Calculated properties

## Aurivillius-phase Nb2Bi2SrO9 in Cmc21
BLYP results
lattice constant a: 25.784 Å
lattice constant b: 5.703 Å
lattice constant c: 5.783 Å
expt.: a = 25, b = 5.506, c = 5.506 Å (diffraction, on the paper's own axes)

## La5Ge3 in P63/mcm
RPBE results
formation energy: -0.7 eV/atom

## wolframite NbInO4
B3LYP results
theoretical band gap: 5.0 eV

## D03 Fe3Si
HSEsol results
spin moment of Fe: 2.88 μB
expt.: ordered moment = 1.2 μB (for Fe)

## Au2Hf in I4/mmm
r²SCAN results
cohesive energy: 5.01 eV per atom

## RbC8 in Fddd
vdW-DF3-opt2 results
formation energy: 0.0 eV/atom
expt.: formation enthalpy = -48.5 kJ/mol, or -0.0559 eV/atom (from graphite and excess metal)

## β-FeB in Pnma
r2SCANh results
bulk modulus: 180 GPa
expt.: bulk modulus = 248 GPa (powder, X-ray diffraction in a diamond anvil cell to 24 GPa)

## grossular (Al2Ca3Si3O12)
PBE+D3 results
longitudinal speed of sound: 9.09 km/s
transverse speed of sound: 5.33 km/s
Debye temperature: 804 K
expt.: longitudinal speed of sound = 9.31 km/s (grossular (garnet)), transverse speed of sound = 5.5 km/s (from the shear modulus), Debye temperature = 819 K (298 K, from elastic constants)

## CsCl-type TlI
r2SCANh results
volume: 38 Å³/atom
expt.: volume = 36.99 Å³/atom (diffraction)

## ilmenite TiNiO3 in R-3, lattice parameters and atomic positions from r2SCAN+U
PBEsol with its own U and V results
spin moment of Ni: 1.71 μB
expt.: ordered moment = 2.2 μB (trigonal, for Ni, 4.2 K)

## NiGd in Cmcm
vdW-DF-cx results
formation energy: -0.4 eV/atom
expt.: formation enthalpy = -60 kJ/mol (by direct synthesis calorimetry)

## Ca5(BO3)3F in Cm
HSE06 results
lattice constant a: 8.131 Å
lattice constant b: 16.078 Å
lattice constant c: 3.541 Å
cell angle β: 100.79 degrees
expt.: a = 8.129, b = 16.051, c = 3.539 Å (diffraction structure determination, on the paper's own axes)